Computed values

When diamond cubic Si (Fd-3m) is calculated with PBE, the volume is 20.4 Å³/atom. When it is measured, the volume is 20.02 Å³/atom (diffraction).
When zinc-blende gallium nitride (F4̄3m, No. 216) is calculated with r2SCAN, the volume is 11.4 Å³/atom. In experiments on GaN (P63mc), the volume is 11.52 Å³/atom (diffraction).
We ran PET-OMAD-S (machine-learned potential) on GeC₃ (P4̄m2, No. 115) and found that its volume is 8.5 Å³/atom.
We ran PBEsol on Ba₃Zr₂SnO₉ (Cmmm, No. 65) and found that its volume is 14.5 Å³/atom.